Computed values

At the r2SCAN+U level, VO (vanadium monoxide) (R3m) shows a volume of 10 Å^3/atom. In the lab, VO (Fm-3m) shows a volume of 8.74 Å³/atom (diffraction). According to DFT-r2SCAN, Na2TlSb (Fm-3m) has a total magnetic moment per atom of 0.0 μ_B/atom. According to DFT-r2SCAN, Gd3Ag2Al7 (R-3m) has a theoretical density of 6.19 g/cm³, a decomposition energy (negative if stable) of -30 meV/atom, an energy of cohesion of 4.07 eV per atom and a total density of states (TDOS) at EF of 0.34 per eV per atom. According to DFT-PBE, cubic perovskite cesium calcium chloride has a total magnetic moment per atom of 0.0 μ_B/atom. At the r2SCANh level, chalcopyrite cadmium germanium phosphide shows a volume of 22 Å^3/atom. When CdGeP2 (I-42d) is measured, the volume is 22.15 Å³/atom (diffraction). At the r2SCAN+rVV10 level, SnF4 (I4/mmm) shows a shear modulus of 44.7 GPa and a Young's modulus (Y) of 108 GPa. At the DFT-r2SCAN level, Ti3Fe2CoAs3 (Amm2) shows a total magnetic moment per atom of 0.0 μ_B/atom. At the diffusion Monte Carlo on cohesion (with LDA's fixed nodes, against r2SCAN) level, double perovskite Ba2ScSbO6 shows a ΔE_coh (DMC − DFT) of -0.08 eV per atom. According to r2SCAN+rVV10, Sb2AsTe2 (C2/m) has a total magnetic moment per atom of 0.0 μ_B/atom. According to DFT-PBE, alpha-tellurium dioxide has an E_f of -1.0 eV per atom. In experiments on it, the formation enthalpy is -322.4 kJ/mol (298 K). According to DFT-r2SCAN, ScCoPb (P63/mmc) has a total magnetic moment per atom of 0.0 μ_B/atom. At the DFT-r2SCAN level, Ba4InNbO8 (I41/amd) shows a total magnetic moment per atom of 0.0 μ_B/atom. According to RPBE, Sc3TlB (Pm-3m) (compare: mixture) has a volume V from the Hammer–Hansen–Nørskov functional (RPBE) of 21.24 Å^3/atom and a ΔEf (RPBE) of -0.341 eV per atom. In experiments on it, the volume is 18.47 Å³/atom (diffraction). At the DFT-HSE06 level, Li3AsSe4 (I-42m) shows a total magnetic moment per atom of 0.0 μ_B/atom. At the DFT-PBE level, ThRhBi (F-43m) shows a total magnetic moment per atom of 0.0 μ_B/atom. According to DFT-r2SCAN, V2SiO4 (P-3m1) has a theoretical density of 4.25 g/cm³, a decomposition energy (negative if stable) of 85 meV/atom and an energy of cohesion of 6.16 eV per atom. According to r2SCAN+rVV10, Rb2MnBr4 (I4/mmm) has a total magnetic moment per atom of 0.0 μ_B/atom. According to DFT-r2SCAN, BaLaMn2O6 (P4/mmm) has a theoretical density of 6.74 g/cm³, a decomposition energy (negative if stable) of 3 meV/atom, an energy of cohesion of 5.76 eV per atom and a total density of states (TDOS) at EF of 0.10 per eV per atom. According to r2SCAN+rVV10, CuMgNi3O5 (C2/m) has an E_f of -1.5 eV per atom. According to DFT-r2SCAN, NaMn4O8 (C2/m) has a volume of 12 Å^3/atom. At the an optimally tuned hybrid with spin-orbit coupling level, ordered CaSe0.25S0.75 (Pm-3m) shows a calculated band-gap energy of 4.0 eV. According to DFT-r2SCAN, V2RuB2 (Cmmm) has a theoretical density of 7.52 g/cm³, a decomposition energy (negative if stable) of 12 meV/atom, an energy of cohesion of 6.33 eV per atom and a total density of states (TDOS) at EF of 0.61 per eV per atom. At the DFT-r2SCAN level, SrFeON (I212121) shows a calculated Eg^dir of 1.58 eV. According to r2SCAN+rVV10, CaMn2P2 (P-3m1) has an E_f of -1.0 eV per atom.